Calculated properties

r²SCAN+rVV10 gives Mg1 Sb2 Se4 (023) in Cmc21 a surface energy of 0.33 J m⁻². r²SCAN+DMFT at 600 K with a fixed double counting predicts that Mo5 Nb1 in Cmmm has a magnetic-ion contribution to the states at the poorer edge of the DMFT gap (0 if there is no gap or a wide band sets it) of 0.00 %. DFT (r2SCAN) gives Mn4 Os1 V5 in P4/mmm a ΔEf of -0.25 eV/atom. DFT (r2SCAN) gives Co7 Ti1 in Fm-3m a magnetization M of 1.32 μB/atom. Experimentally, Ni2P2O7 (C2/m) has a density of 4.1698 g/cm³ (β, single crystal, 853 K, X-ray density, high-temperature Weissenberg X-ray). r²SCAN+U gives beta-dinickel diphosphate a density ρ of 4.18 g/cm^3 and an E_hull (compound itself excluded from the hull) of 10 meV atom⁻¹. As measured, TeO2 (P41212) has a formation enthalpy of -1.115 eV per atom. r²SCAN+rVV10 predicts that alpha-TeO2 in P41212 has a ΔEf of -1.12 eV/atom. DFT (r2SCAN) predicts that Hf2 In1 Mo1 in Fm-3m has a G-modulus of 43 GPa and an E-modulus of 119 GPa. DFT (r2SCAN) gives the (221) surface of V6GeP in Pm-3 a work function Φ of 3.99 eV. DFT (r2SCAN) gives the (021) surface of Y3Rh in Pnma a work function Φ of 3.14 eV. r²SCAN+U+rVV10 gives Bi17 O34 W3 in P1 an atomic volume of 15.8 Å³ per atom. DFT (r2SCAN) predicts that V7 W1 in R-3m has an atomic volume of 13.7 Å³ per atom. derived from diffusion Monte Carlo on cohesion (with LDA's fixed nodes) and from the RPA on formation and cohesion (on r²SCAN's orbitals) gives Al2 Ca1 S2 Se2 in Cccm an amount by which the random phase approximation underestimates the cohesive energy of 0.25 eV/atom.